Task: estimate the r2SCAN+rVV10 result for P-3m1 Li<sub>2</sub>CeP<sub>2</sub>(0001) on I4/mmm Sr<sub>4</sub>As<sub>2</sub>O(001).
Answer: interfacial work of separation 0.840 J/m2, shortest distance across the interface 2.47 Å and interface dipole potential step ΔV -0.796 eV

Q: What does r2SCAN+rVV10 with HSE06 band edges give for monolayer LaOCl stacked on monolayer BiClTe?
A: The band offset CBM(top layer) − CBM(bottom layer) is 2.26 eV.

Task: estimate the HSE06 + SOC result for the In<sub>0.25</sub>Ga<sub>0.75</sub>As<sub>0.25</sub>P<sub>0.75</sub>/GaAs heterojunction grown on GaAs(001).
Answer: band offset CBM(second layer) − CBM(first layer) -0.183 eV, band offset VBM(first layer) − VBM(second layer) -0.269 eV, calculated band gap of the first layer 1.76 eV and calculated band gap of the second layer 1.30 eV

Task: estimate the r2SCAN+rVV10 result for Fm-3m Au(110) on R-3m KLuS<sub>2</sub>(10-14), coincidence cell 2 (remark: this method failed a lab check: work of separation).
Answer: interfacial work of separation 1.04 J/m2

Q: What does r2SCAN+rVV10 give for P-3m1 SrMg2N2(0001) on I-42d CuGaS2(110), fit 2?
A: The interfacial work of separation is 1.29 J/m2, the shortest distance across the interface is 1.84 Å and the interface dipole potential step ΔV is -2.47 eV.

Task: estimate the r2SCAN+rVV10 result for Im-3m Na(110) on P6<sub>3</sub>/mmc Pt<sub>2</sub>B(0001), coincidence cell 4.
Answer: interfacial work of separation 1.91 J/m2, shortest distance across the interface 2.76 Å and V<sub>CPD</sub> -2.46 eV

Q: What does r2SCAN+rVV10 give for Fm-3m LaTe(100) on F-43m CdS(110)?
A: The shortest distance across the interface is 2.74 Å and the interface dipole potential step ΔV is -1.50 eV.

Task: estimate the r2SCAN+rVV10 with HSE06 band edges result for Pnma FeB(210) on a F-43m InP(100) substrate (remark: this method failed a lab check: a barrier's change between two metals on one substrate).
Answer: E<sub>c</sub> − E<sub>F</sub> at the interface 0.715 eV and E<sub>F</sub> − E<sub>v</sub> at the interface 0.667 eV

Q: What does a dielectric-dependent hybrid + SOC give for KTaO3/CaZrO3 on CaZrO3(001)?
A: The band offset VBM(first layer) − VBM(second layer) is 0.322 eV, the calculated band gap of the first layer is 3.73 eV and the calculated band gap of the second layer is 6.16 eV.

Q: What does r2SCAN+rVV10 with HSE06 band edges give for Fm-3m Ag(110) on an Ama2 Sr<sub>2</sub>SnS<sub>4</sub>(010) substrate (remark: this method failed a lab check: a barrier's change between two metals on one substrate)?
A: The E<sub>c</sub> − E<sub>F</sub> at the interface is 1.34 eV and the E<sub>F</sub> − E<sub>v</sub> at the interface is 2.25 eV.

Task: estimate the r²SCAN result for D03 Fe<sub>3</sub>Ga(211).
Answer: surface energy σ 2.03 J/m2

Task: estimate the r2SCAN+rVV10 result for I4/m Nb5Se4(100) on R-3c GaF3(10-14).
Answer: shortest distance across the interface 2.25 Å and interface dipole potential step ΔV -2.33 eV

Q: What does r2SCAN+rVV10 give for Cmc21 Gd3GaO6(110) on R-3m RbTmS2(0001)?
A: The interfacial work of separation is 0.567 J/m2, the shortest distance across the interface is 2.68 Å and the interface dipole potential step ΔV is 1.04 eV.

Q: What does r2SCAN+rVV10 give for NaH<sub>3</sub>Se<sub>2</sub>O<sub>6</sub> (space group P2<sub>1</sub>/c)?
A: The net magnetization is 0.00 Bohr magnetons per atom.

Task: estimate the r2SCAN+rVV10 with HSE06 band edges result for Fm-3m Ar(111) on P63mc AlN(10-10), fit 4.
Answer: band offset VBM(film) − VBM(substrate) -4.42 eV and band offset CBM(film) − CBM(substrate) 0.349 eV

Task: estimate the r2SCAN+rVV10 result for P21/m ZrTe3(001) on Fm-3m Au(110).
Answer: interfacial work of separation 1.21 J/m2, shortest distance across the interface 2.71 Å and V<sub>CPD</sub> -0.0579 eV

Q: What does r2SCAN+rVV10 give for P-4m2 CdZnTe<sub>2</sub>(100) [zincblende (110)] on I-42d CuGaS<sub>2</sub>(110), coincidence cell 2?
A: The interfacial work of separation is 0.325 J/m2, the shortest distance across the interface is 2.61 Å and the interface dipole potential step ΔV is -0.339 eV.

Task: estimate the r2SCAN+rVV10 with HSE06 band edges result for R-3m RbDyS<sub>2</sub>(11-20) on top of P4<sub>1</sub>2<sub>1</sub>2 TeO<sub>2</sub>(100) (remark: 4f levels left out).
Answer: band offset VBM(film) − VBM(substrate) 0.822 eV and band offset CBM(film) − CBM(substrate) -0.164 eV

Task: estimate the r2SCAN+rVV10 result for Cmcm ScGe2(010) on Cmce BaSiN2(010).
Answer: shortest distance across the interface 3.44 Å and interface dipole potential step ΔV 3.24 eV

Q: What does r2SCAN+rVV10 give for P2/c ScNbO<sub>4</sub>(110) on F-43m GaSb(110)?
A: The interfacial work of separation is 0.455 J/m2, the shortest distance across the interface is 1.89 Å and the interface dipole potential step ΔV is -0.798 eV.

Task: estimate the r²SCAN result for Ba3In2O5Cl2 (space group I4/mmm).
Answer: cell volume per atom 18.9 Å^3/atom
In the lab, Ba3In2O5Cl2 (I4/mmm) shows a volume of 18.64 Å³/atom (diffraction).

Task: estimate the r2SCAN+rVV10 result for I-42d CaGeN<sub>2</sub>(001) on P2<sub>1</sub>/c La<sub>2</sub>Si<sub>2</sub>O<sub>7</sub>(011), coincidence cell 2.
Answer: interfacial work of separation 1.52 J/m2, shortest distance across the interface 2.32 Å and interface dipole potential step ΔV 0.792 eV

Q: What does r2SCAN+rVV10 give for I4<sub>1</sub>/amd MoB(001) on I-4 ZnIn<sub>2</sub>Te<sub>4</sub>(100)?
A: The shortest distance across the interface is 2.12 Å and the interface dipole potential step ΔV is -0.376 eV.

Q: What does r2SCAN+rVV10 with HSE06 band edges give for P-6m2 MoP(10-10) on a Fm-3m Na<sub>2</sub>O(111) substrate (remark: this method failed a lab check: a barrier's change between two metals on one substrate)?
A: The E<sub>c</sub> − E<sub>F</sub> at the interface is 2.74 eV and the E<sub>F</sub> − E<sub>v</sub> at the interface is 0.852 eV.